Task: estimate the G0W0 from r2SCAN, plus r2SCAN's shift by spin-orbit coupling result for monoclinic Ba$_2$GaSe$_4$ in P2$_1$/c (structure from r2SCAN with the rVV10 vdW correction).
Answer: calculated bandgap energy 2.51 eV
In experiments on Ba2GaSe4 (P21/c), the band gap is 1.63 eV (UV/vis/NIR diffuse reflectance).

Q: What does PBE0 give for rhombohedral Sc$_3$CrO$_6$ in R-3?
A: The spin moment of chromium is 2.47 μ_B.

Task: estimate the vdW-DF3-opt2 result for Ruddlesden-Popper Sr$_2$TiO$_4$.
Answer: unit-cell edge length a 3.884 angstrom and lattice constant c 12.572 angstrom
In experiments on it, a = 3.88, c = 12.6 Å (K2NiF4 type, X-ray diffraction).

Q: What does PBEsol-1/2 give for tetragonal Cu$_2$CoSnS$_4$ in I-42m (structure from r2SCAN relaxation)?
A: The calculated bandgap energy is 0.77 eV.

Task: estimate the r2SCAN meta-GGA result for cubic Al in Fm-3m.
Answer: compressional wave velocity v$_p$ 7.36 km/s, transverse sound velocity 3.95 km/s and characteristic Debye temperature Θ 523 K
Measurements on Al (Fm-3m) find a longitudinal speed of sound of 6.32 km/s (at 5 MHz), a transverse speed of sound of 3.04 km/s (polycrystal, 295 K) and a Debye temperature of 428 K (low-temperature value).

Q: What does vdW-DF3-opt2 give for cubic YbIn$_3$ in Pm-3m?
A: The unit-cell edge length a is 4.602 angstrom.
In the lab, it shows a = 4.616 Å (diffraction).

Q: What does r2SCANh give for diopside (CaMgSi$_2$O$_6$)?
A: The formation energy from the elements is -3.22 eV atom⁻¹.
Measurements on it find a formation enthalpy of -3206.2 kJ/mol (diopside, 298 K).

Q: What does LAK give for orthorhombic SbSBr in Pnma?
A: The mean atomic volume is 29.2 Å³/atom.
Experiment gives SbSBr (Pnma) a volume of 26.18 Å³/atom (diffraction).

Task: estimate the HSE06 hybrid DFT result for monoclinic Pb$_7$Bi$_4$Se$_{13}$ in C2/m.
Answer: unit-cell edge length a 14.176 angstrom, unit cell dimension b 4.246 angstrom, lattice constant c 23.892 angstrom and β angle 96.73 deg
In the lab, it shows a = 13.991, b = 4.262, c = 23.432 Å (300 K, on the paper's own axes).

Q: What does QSGW give for zinc-blende InSb in F-43m (on the r2SCAN+rVV10 structure)?
A: The calculated smallest valence-to-conduction band separation at the same k-point is 0.37 eV.
In experiments on it, the band gap is 0.17 eV (ZnS type, 298 K).

Q: What does DFT-LDA give for monoclinic NaCrSi$_2$O$_6$ in C2/c?
A: The calculated bandgap energy is 1.89 eV.

Task: estimate the r2SCAN+rVV10 result for spinel MnCr$_2$S$_4$ in Fd-3m.
Answer: mean atomic volume 18.2 Å³/atom
Experimentally, it has a volume of 18.45 Å³/atom (diffraction).

Task: estimate the rev-vdW-DF2 result for A15 Ti$_3$Ir in Pm-3n.
Answer: unit-cell edge length a 4.981 angstrom
Experiment gives Ti3Ir (Pm-3n) a = 5.008 Å (A15).

Task: estimate the revTPSS result for monoclinic PbCu$_2$O$_2$ in C2/c.
Answer: formation energy from the elements -0.60 eV atom⁻¹

Task: estimate the MS2 result for tetragonal HfAu in P4/nmm.
Answer: unit-cell edge length a 3.452 angstrom and lattice constant c 6.282 angstrom
When HfAu (P4/nmm) is measured, a = 3.46 Å (TiCu type (B11)).

Task: estimate the rVV10 result for β-NaFeO$_2$.
Answer: unit-cell edge length a 5.706 angstrom, unit cell dimension b 7.044 angstrom and lattice constant c 5.436 angstrom
In experiments on it, a = 5.672, b = 7.136, c = 5.377 Å (diffraction, on the paper's own axes).

Task: estimate the PBE0 result for monoclinic CsCdInTe$_3$ in C2/c (structure from r2SCAN with the rVV10 vdW correction).
Answer: calculated smallest valence-to-conduction band separation at the same k-point 2.75 eV
In the lab, CsCdInTe3 (C2/c) shows a band gap of 1.78 eV (monoclinic).

Task: estimate the BEEF-vdW result for wurtzite BeO.
Answer: C$_{33}$ 477 GPa, C$_{44}$ 141 GPa and C$_{66}$ 160 GPa
In experiments on BeO (P63mc), the C33 is 491.6 GPa (wurtzite, single crystal, 298 K, adiabatic), the C44 is 147.7 GPa (wurtzite, single crystal, 298 K, adiabatic) and the C66 is 163 GPa (single crystal).

Task: estimate the RPBE result for Fe2Mo3O8 in P63mc.
Answer: spin moment of iron 3.36 μ_B and spin moment of molybdenum 0.09 μ_B
As measured, it has an ordered moment of 4.6 μB (for Fe, 4.2 K, neutron powder diffraction).

Task: estimate the AM05 result for orthorhombic La$_3$Ni in Pnma.
Answer: formation energy from the elements -0.15 eV atom⁻¹
Experiment gives it a formation enthalpy of -52.1 kJ/mol, or -0.135 eV/atom.

Q: What does r2SCANh give for tetragonal LaC$_2$ in I4/mmm?
A: The formation energy from the elements is -0.33 eV atom⁻¹.
When it is measured, the formation enthalpy is -17 kcal/mol (298 K).

Q: What does PBE+D3 give for C15 YFe$_2$ in Fd-3m?
A: The net magnetic moment μ is 0.98 μB/atom.
As measured, it has a net moment of 0.967 μB/atom (at 4.2 K).

Q: What does HSEsol give for MnPSe3 in R-3?
A: The spin moment of manganese is 4.47 μ_B.
When MnPSe3 (R-3) is measured, the ordered moment is 4.74 μB (for Mn, 4.2 K, neutron powder diffraction).

Task: estimate the vdW-DF3-opt2 result for hcp Ho (remark: 4f moments left out).
Answer: net magnetic moment μ 0.00 μB/atom
In the lab, Ho (P63/mmc) shows a saturation moment per atom of 10.34 μB (low-temperature saturation magnetization).

Q: What does GGA-PBE give for CaTaO2N in Pmc21?
A: The formation energy from the elements is -2.39 eV atom⁻¹.

Task: estimate the r2SCAN0 result for CuN3 in I41/a (remark: of the electrons alone, at long wavelengths).
Answer: refractive index 1.95 and linear birefringence 0.775

Task: estimate the B3LYP result for tetragonal CuFeSe$_2$ in P-42m.
Answer: spin moment of iron 3.55 μ_B

Q: What does r2SCANh give for tetragonal RbSn$_2$Br$_5$ in I4/mcm?
A: The calculated smallest valence-to-conduction band separation at the same k-point is 3.38 eV.
In the lab, RbSn2Br5 (I4/mcm) shows a band gap of 3.08 eV (powder, diffuse reflectance).

Task: estimate the r2SCAN0 result for alpha-MgH$_2$.
Answer: formation energy from the elements -0.29 eV atom⁻¹
Measurements on MgH2 (P42/mnm) find a formation enthalpy of -75.31 kJ/mol.

Task: estimate the revPBE+D3 result for cubic Bi$_4$Si$_3$O$_{12}$ in I-43d.
Answer: calculated bandgap energy 4.06 eV
Experimentally, it has an optical gap of 4.35 eV (single crystal, transmission cut-off wavelength).

Task: estimate the PBE0 result for monoclinic MnPS$_3$ in C2/m (remark: in its own antiferromagnetic order).
Answer: net magnetic moment μ 0.00 μB/atom

Task: estimate the PBE+D3 result for L21 Ni$_2$NbAl.
Answer: unit-cell edge length a 5.926 angstrom
Experimentally, it has a = 5.97 Å.